First-principles data

1. ZrNbCN (P4/mmm), +0.5% biaxial strain in the (001) plane: GGA-PBEsol volume 11.6 Å³ per atom
2. Co3 Pd1 Si4 (R3, #146): SevenNet-l3i5 (machine-learned potential) volume 11.7 Å³ per atom
3. 4H-silicon (P6_3/mmc, #194): GFN1-xTB (tight binding) volume 22.0 Å³ per atom [expt.: Si (Fd-3m): volume 20.02 Å³/atom (298 K, diffraction)]
4. C1 N4 Ti4 V1 (Immm, #71), -1.5% (001) biaxial strain: PET-OMAD-S (machine-learned potential) volume 9.0 Å³ per atom
5. Ba2ZrNbO6 (P4/mmm), +2% uniaxial strain along [100]: MACE-MPA-0 (machine-learned potential) volume 15.0 Å³ per atom
6. wurtzite InAs (P63mc): GGA-PBE volume 29.6 Å³ per atom [expt.: InAs (F-43m): volume 27.79 Å³/atom (diffraction)]
7. Hg1 Pb1 S1 Te1 (P3m1, #156): DFT-LDA volume 31.6 Å³ per atom
8. ordered Si0.5Sn0.5 (Pmma, #51), uniaxial [010] strain of -1%: GGA-PBE volume 27.5 Å³ per atom
9. MgPb (Pmma), +1.5% biaxial strain in the (001) plane: GGA-PBEsol volume 25.7 Å³ per atom
10. ordered Ge0.75Si0.25O2 (C2, #5), +1% (001) biaxial strain: r²SCAN volume 14.8 Å³ per atom
11. Ga3 N4 Y1 (P3m1, #156): PET-OMat-S (machine-learned potential) volume 13.3 Å³ per atom
12. Al1 Co1 Nb2 S2 (Pm, #6): GGA-PBEsol volume 14.8 Å³ per atom
13. FeGeO3 (C2/c): GGA-PBE volume 12.2 Å³ per atom [expt.: volume 11.36 Å³/atom (diffraction)]
14. Ba2ZrMnO6 (P4/mmm): r2SCAN+rVV10 (remark: not the ground state) volume 13.2 Å³ per atom
15. argutite (germania), at 10 GPa: r2SCAN+D3(BJ)-ATM volume 8.9 Å³ per atom [expt.: GeO2 (P42/mnm) at ambient pressure: volume 9.21 Å³/atom (diffraction)]
16. potassium tetrafluoromanganate(II) (I4/mmm, #139): MACE-MPA-0 (machine-learned potential) volume 17.5 Å³ per atom